When Ga4N3Cl3 [Cm] is calculated with MACE-MPA-0+D3(BJ) (machine-learned potential), the bulk elastic modulus is 35 GPa.
When MgNi2P [Pnma] is calculated with DFT (PBEsol), the a-axis lattice constant is 6.382 Å, the lattice constant b is 6.279 Å, the c is 4.970 Å, the volumetric mass density is 5.758 g/cm^3, the mean NN distance is 2.319 Å and the smallest interatomic separation is 2.227 Å. When it is measured, a = 6.477, b = 6.364, c = 5.001 Å (Guinier X-ray powder diffraction, on the paper's own axes).
When a (110) slab of L10 FePt (5.7 Å thin film) is calculated with DFT (PBE) (remark: doubtful: it includes the strain energy of another functional's geometry), the E_surf is 2.1 J/m².
When the Ga_{Ge} defect (next to 5 Si, 2 Ta and 3 W) in TaWGe2Si2 [Amm2] (on 1 of 12 sublattice sites) is calculated with PET-OMAD-S (machine-learned potential), the substitution energy E_sub is 0.1 eV.
We ran r2SCAN0 on the neutral Vac_{Mg} defect in MgAl2S4 [Pnma] (28-atom supercell) (remark: doubtful: the moment doesn't fit the electron count, so bands are partly filled on this k-mesh) and found that its theoretical widest gap in the density of states around EF is 3.575 eV, its theoretical occupied-unoccupied gap is 0.000 eV, its net μ_spin per cell is 1 μB and its max. atomic spin moment ms is 0.239 μB. Experimentally, MgAl2S4 (Pnma) has an optical gap of 4.33 eV (at 13 K, by optical absorption, on a single crystal).
We ran PET-MAD-S 1.6 (machine-learned potential) on the (110) surface of AgInTe2 [I-42d] (7.0 Å film) and found that its E_surf is 0.3 J/m².
When ordered Zn0.25Cd0.75Te0.75Se0.25 [R3m] is calculated with PET-OMat-S (machine-learned potential), the bulk elastic modulus is 39 GPa.
When beta-AgMgSb is calculated with WC, the density of electronic states g(E) within roughly 0.4 eV on either side of the Fermi level is 0.311 states/eV per atom.
When zincblende BP [F-43m] is calculated with r2SCAN meta-GGA, the volume per atom is 12 Å^3/atom. Experiment gives it a volume of 11.68 Å³/atom (diffraction).
When a (11-20) slab of ordered Ga0.5Al0.5P [R3m] (7.7 Å thin film) is calculated with RPBE, the electron affinity (EA) is 4.2 eV.
When a (110) slab of ordered Ta0.25Nb0.75 [Fm-3m] (9.4 Å thin film) is calculated with WC, the density of electronic states g(E) within roughly 0.2 eV on either side of the Fermi level is 1.365 states/eV per atom.
We ran BLYP+D3 on a (100) slab of ordered Ga0.2Al0.8P [I-4m2] (5.8 Å thin film) and found that its theoretical energy band gap is 0.6 eV.
When a (100) slab of rutile IrO2 (6.8 Å thin film) is calculated with DFT (PBE), the workfunction is 6.2 eV.
We ran DFT (PBEsol) on SnGe2N4 [Pm] (remark: doubtful) and found that its harmonic average of the effective mass of holes over crystal directions is 1.850 m_e.
We ran DFT-LDA on a neutral Pt vacancy (site 1 of 2) in Pt3Al [I4/mcm] (32-atom cell) and found that its density of electronic states g(E) within roughly 0.4 eV on either side of the Fermi level is 0.547 states/eV per atom.
We ran PBE0@PBE on a (110) slab of HfSiO4 [I41/amd] (11.7 Å thin film) and found that its valence band maximum below the vacuum level is 9.6 eV.
When a (11-20) slab of ordered GaP0.8As0.2 [R3m] (7.8 Å thin film) is calculated with PBE+D3, the valence band maximum below the vacuum level is 5.2 eV.
When ordered Si0.5Ge0.375Sn0.125 [Cm] is calculated with rev-vdW-DF2, the density of electronic states g(E) within roughly 0.4 eV on either side of the Fermi level is 0.106 states/eV per atom.
We ran HSE06 hybrid DFT on a film with its surfaces parallel to the (0001) planes of MgTiO3 (approximately 9 Å thick, with Sn on the outermost Ti sites) and found that its electron affinity (EA) is 3.0 eV.
We ran DFT (PBE) on FeCu3Co4Mn4Ni4 [I4mm] and found that its density of electronic states g(E) within roughly 0.4 eV on either side of the Fermi level is 0.945 states/eV per atom, its spin polarisation of the electronic states near the Fermi level is 3.26 %, its max. atomic spin moment ms is 2.930 μB and its energy relative to the composition-weighted average of FeCoMnNi and CuCoMnNi in their P4mm forms is 0.625 meV atom⁻¹.
When Td-TaIrTe4 is calculated with PBE+D3(BJ), the a-axis lattice constant is 3.762 Å, the lattice constant b is 12.45 Å, the c is 12.94 Å, the volumetric mass density is 9.682 g/cm^3, the mean NN distance is 2.700 Å and the average layer-to-layer distance is 6.470 Å. In experiments on it, a = 3.77, b = 12.421, c = 13.184 Å (single crystal, 113 K, single-crystal X-ray diffraction, on the paper's own axes).
When Hf2CN [P4/mmm] is calculated with MS2, the theoretical energy band gap is 0.0 eV.
When CsRbSBr3I3 [R3m] is calculated with PET-MAD-S 1.6 (machine-learned potential), the formation enthalpy is -1.0 eV/atom.
We ran r2SCAN+D3(BJ) on the neutral Mg_{Zn} defect in ordered Mg0.5Zn0.5O [R-3m] (32-site supercell, all Δμ = 0 relative to the elemental phases) (remark: doubtful: it includes the strain energy of another functional's geometry) and found that its formation energy E_f is -3.0 eV.